First-principles data

crystal	space group	system	observed	functional	remark	result
InSbSeTe$_2$	-	ultrathin sheet, +6% biaxial strain in its plane	-	GGA-PBE	-	wavenumber of the lowest-lying optical phonon at the Brillouin zone centre (negative if imaginary) -36.21 cm-1
anhydrous lithium hydroxide (LiOH)	P4/nmm, #129	-2.4% uniaxial strain along [110], other dimensions held	-	PBE+D3(BJ)	doubtful	wavenumber of the lowest-lying optical phonon at the Brillouin zone centre (negative if imaginary) 260.8 cm-1
Sc$_4$Ga$_3$AlN$_8$	Pm, #6	-	-	PET-OMAD-S (machine-learned potential)	-	wavenumber of the lowest-lying optical phonon at the Brillouin zone centre (negative if imaginary) 112.9 cm-1
Li$_6$ZnCl$_8$	Fm$\bar{3}$m, #225	-	-	SevenNet-0 (machine-learned potential)	-	wavenumber of the lowest-lying optical phonon at the Brillouin zone centre (negative if imaginary) 101.1 cm-1
RbAu2Br3	Cmcm	-	-	PET-OMAD-S (machine-learned potential)	-	wavenumber of the lowest-lying optical phonon at the Brillouin zone centre (negative if imaginary) -45.80 cm-1
elemental antimony (Sb)	P6$_3$/mmc, #194	-	-	GGA-PBEsol	-	wavenumber of the lowest-lying optical phonon at the Brillouin zone centre (negative if imaginary) 47.16 cm-1
tetragonal PbTiO3	P4mm	-	-	GGA-PBEsol	-	wavenumber of the lowest-lying optical phonon at the Brillouin zone centre (negative if imaginary) 89.40 cm-1
W3SO12	Pmmm	-	-	MACE-MPA-0 (machine-learned potential)	-	wavenumber of the lowest-lying optical phonon at the Brillouin zone centre (negative if imaginary) -612.8 cm-1
VSiC$_2$	P6$_3$mc, #186	-	-	PET-MAD-S 1.6 (machine-learned potential)	-	wavenumber of the lowest-lying optical phonon at the Brillouin zone centre (negative if imaginary) 125.2 cm-1
W3Mo2Si10	C2/m	-	-	PET-OMat-S (machine-learned potential)	-	wavenumber of the lowest-lying optical phonon at the Brillouin zone centre (negative if imaginary) 121.1 cm-1
CsCl-type caesium bromide	Pm$\bar{3}$m, #221	-2.4% biaxial strain in the (110) plane	unstrained CsBr (Pm-3m): electronic permittivity 2.8	GGA-PBEsol	-	wavenumber of the lowest-lying optical phonon at the Brillouin zone centre (negative if imaginary) 66.38 cm-1; mean clamped-ion dielectric constant 3.254
CdI2-type MgI2	P-3m1	-	-	DFT-LDA	-	wavenumber of the lowest-lying optical phonon at the Brillouin zone centre (negative if imaginary) 68.49 cm-1